Ge3C (space group P6_3mc, #186)
functional: PET-OMat-S (machine-learned potential)
ΔEf: 0.5 eV atom⁻¹

MnZrSr2O6 (space group P4/mmm, #123)
functional: PBE
remark: not the ground state
ΔEf: -2.7 eV atom⁻¹

IrNiSi (space group F-43m)
functional: WC
remark: doubtful: it includes the strain energy of another functional's geometry
ΔEf: 0.0 eV atom⁻¹

B6N5P (space group Cm, #8)
functional: rev-vdW-DF2
ΔEf: -0.9 eV atom⁻¹

ordered CoGe0.25Si0.75 (space group Pm, #6)
functional: PET-OMat-S (machine-learned potential)
ΔEf: -0.4 eV atom⁻¹

CrWP2Cl2 (space group P-6m2, #187)
functional: MACE-MPA-0 (machine-learned potential)
remark: doubtful: it includes the strain energy of another functional's geometry
ΔEf: -0.1 eV atom⁻¹

YTaO4 (space group P-4m2)
functional: WC
remark: doubtful: it includes the strain energy of another functional's geometry
ΔEf: -3.2 eV atom⁻¹
lab value: YTaO4 (M' monoclinic, P2/c): formation enthalpy -2067 kJ/mol (powder, 298 K, oxide melt solution calorimetry with literature oxide enthalpies)

NiTm2BaSe5 (space group I4/mcm, #140)
functional: PBE
ΔEf: -1.7 eV atom⁻¹

Pt6RhIr (space group P-6m2, #187)
functional: PET-OMAD-S (machine-learned potential)
ΔEf: 0.1 eV atom⁻¹

CuSn2Cd3O6 (space group P4mm, #99)
functional: PBEsol
remark: doubtful: it includes the strain energy of another functional's geometry
ΔEf: -0.8 eV atom⁻¹

NiBiO3 (space group R3c, #161), spins ferromagnetic
functional: PBE
ΔEf: -0.9 eV atom⁻¹

RuTiSr2O6 (space group I4/m, #87)
functional: r²SCAN
ΔEf: -2.8 eV atom⁻¹

Ti2Y2O3S3 (space group P-4m2, #115)
functional: PBEsol
ΔEf: -2.3 eV atom⁻¹

PbGeSSe (space group Pmm2, #25)
functional: PBE
ΔEf: -0.3 eV atom⁻¹

Ge2Bi2SeTe4 (space group Cm, #8)
functional: PBEsol
ΔEf: -0.1 eV atom⁻¹

Ga4SeTe5 (space group Cm)
functional: rVV10
ΔEf: -0.2 eV atom⁻¹

Ga5BP6 (space group Cm, #8)
functional: PBEsol
ΔEf: -0.3 eV atom⁻¹

PbAu2O4 (space group I41/a)
functional: PBEsol
ΔEf: -0.5 eV atom⁻¹

TaReS4 (space group P-6m2)
functional: LDA
remark: doubtful: it includes the strain energy of another functional's geometry
ΔEf: -0.9 eV atom⁻¹

InAsOF5 (space group C2/m, #12)
functional: SevenNet-0 (machine-learned potential)
ΔEf: -2.0 eV atom⁻¹

Sc2SeTe2 (space group R-3m, #166)
functional: PBE+D3(BJ)
ΔEf: -1.3 eV atom⁻¹

Rb5PCl2 (space group P4/mmm, #123)
functional: PBEsol
ΔEf: -1.0 eV atom⁻¹

FeV3Zr2 (space group R-3m, #166)
functional: PBEsol
ΔEf: -0.2 eV atom⁻¹

In2CdGeO6 (space group P-6m2, #187)
functional: r²SCAN
ΔEf: -1.5 eV atom⁻¹